formula	symmetry	case	experiment	functional	remark	result
PbCd2ZnSe4	Cm	-0.8% biaxial strain in the (010) plane	-	GGA-PBEsol	-	theoretical band-gap energy 0.17 eV
orthorhombic perovskite YbGaO$_3$	-	-	-	MACE-MPA-0 (machine-learned potential)	-	lowest zone-centre optic mode frequency (negative when imaginary) 54.26 cm^-1
triclinic tetrathiafulvalene (C$_6$H$_4$S$_4$)	-	under 1.5 GPa	-	DSH	-	theoretical minimum direct band gap 3.420 eV
Sc$_3$Pd$_2$Al$_3$Ga	P$\bar{6}$	-	-	HSE06 hybrid DFT	-	E$_{form}$ -0.91 eV atom⁻¹
BaCaRh$_2$O$_8$	C2	-	-	r2SCAN meta-GGA	-	E$_{form}$ -1.42 eV atom⁻¹
SrMnIn$_3$	Pm$\bar{3}$m	+1% [001] uniaxial strain	-	HSE06 hybrid DFT	-	maximum local spin moment 3.720 μ_B
Zr$_4$RuGa	P4/mcc	-	-	r2SCAN meta-GGA	-	E$_{form}$ -0.44 eV atom⁻¹
Zr2PdCu	P4/mmm	+2% uniaxial strain along [110], other dimensions held	-	r2SCAN meta-GGA	-	density of states N(E) averaged over approximately E$_F$ ± 0.2 eV 1.054 states/eV per atom; mean carrier speed at the Fermi energy 3.265 10⁵ m/s; strain energy 3.872 meV atom⁻¹; σ (uniaxial, tension positive) 3.476 GPa
Ba2Mg2Sb3	C2/m	-0.5% uniaxial strain along [001]	-	HSE06 hybrid DFT	-	unit-cell edge length a 18.21 Å; cell parameter along the b axis 4.835 Å; unit-cell edge length c 13.44 Å; density ρ 4.778 g/cm3; avg. NN distance r$_{NN}$ 3.048 Å; minimum first-shell distance around Mg 2.828 Å
rock salt NbC	-	-1.6% equibiaxial strain in (110)	-	MS-PBEl	-	density of states N(E) averaged over approximately E$_F$ ± 0.2 eV 0.344 states/eV per atom; mean carrier speed at the Fermi energy 8.488 10⁵ m/s; strain energy 11.77 meV atom⁻¹; mean biaxial stress (tension positive) -10.77 GPa
NiFe	P4$_2$/mmc	relaxed from P42/mmc	NiFe (P4/mmm): volume 11.49 Å³/atom (diffraction)	EAM (force field)	-	average volume per atom 11.3 Å³ per atom
AgSbGa$_2$S$_5$	-	isolated sheet, biaxially strained in plane by +1%	-	r2SCAN meta-GGA	-	strain energy 1.059 meV atom⁻¹; mean in-plane stress (σ$_{xx}$ + σ$_{yy}$)/2 (negative in compression) 1.439 N/m
AuC4P3	Ima2	-	-	HSE06+D3(BJ)	doubtful: it includes the strain energy of another functional's geometry	E$_{form}$ 1.08 eV atom⁻¹
Al3Y3AgCuZn	P-6	-	-	mBEEF	doubtful: it includes the strain energy of another functional's geometry	E$_{form}$ -0.53 eV atom⁻¹
MgGaF$_5$	C2/c	-3.6% equibiaxial strain in (100)	-	GW (G0W0@HSE06)	-	theoretical band-gap energy 10.91 eV
SrO$_2$	Pnma	+0.8% equibiaxial strain in (001)	-	GGA-PBEsol	-	theoretical minimum direct band gap 2.957 eV